Ni by r²SCAN -> average volume per atom 11 Å^3/atom; vs expt.: volume 10.94 Å³/atom (293 K, diffraction)